{"compound": "orthorhombic MgSn2O3", "space_group": "Pmm2", "system": "freestanding sheet, 1 layer", "method": "HISS+SOC", "calculated smallest direct gap [eV]": 3.727}
{"compound": "Hg2Zn3Se3Te2", "space_group": "Cm", "system": "(010) surface, 8.5 Å film", "method": "HSE06", "calculated smallest direct gap [eV]": 1.967}
{"compound": "MgGa2GeN4", "space_group": "I-42m", "method": "vdW-DF-cx", "calculated smallest direct gap [eV]": 2.170}
{"compound": "Na2Li2SrP2", "space_group": "R-3m", "system": "(11-20) surface, 11.1 Å film", "method": "HSE12s", "calculated smallest direct gap [eV]": 1.491}
{"compound": "monoclinic SrSbO2Cl (010) surface", "space_group": "P21/m", "system": "8.3 Å film", "method": "HSEsol", "calculated smallest direct gap [eV]": 4.213}
{"compound": "monoclinic ordered Sc0.25In0.5Ga0.25N (010) surface", "space_group": "Cm", "system": "6.4 Å film", "method": "HSE06", "calculated smallest direct gap [eV]": 0.890}
{"compound": "Fr5Br4I", "space_group": "Immm", "method": "r²SCAN+D3(BJ)", "calculated smallest direct gap [eV]": 4.029}
{"compound": "tetragonal RbLi2F3", "space_group": "I4/mmm", "method": "HSE06", "calculated smallest direct gap [eV]": 9.479}
{"compound": "AgTlI2", "space_group": "I4/mcm", "system": "(100) surface, 4.1 Å film", "method": "sX-LDA", "calculated smallest direct gap [eV]": 2.671}
{"compound": "tetragonal Cs2TlVSe4 (100) surface", "space_group": "I-42m", "system": "8.4 Å film", "method": "r2SCAN", "calculated smallest direct gap [eV]": 1.827}
{"compound": "monoclinic ordered GaTe0.5Se0.5", "space_group": "C2/m", "system": "freestanding sheet, 1 layer", "method": "r²SCAN+D3(BJ)", "calculated smallest direct gap [eV]": 1.975, "experiment": "GaTe0.5Se0.5 (alloy, monoclinic, C2/m): band gap = 1.8 eV (nanostructure, photoluminescence)"}
{"compound": "orthorhombic Ga2O3 (100) surface", "space_group": "Pbcn", "system": "7.4 Å film", "method": "HSE06", "calculated smallest direct gap [eV]": 4.217, "experiment": "bulk Ga2O3 (β, C2/m): smallest direct gap = 4.9 eV (ARPES)"}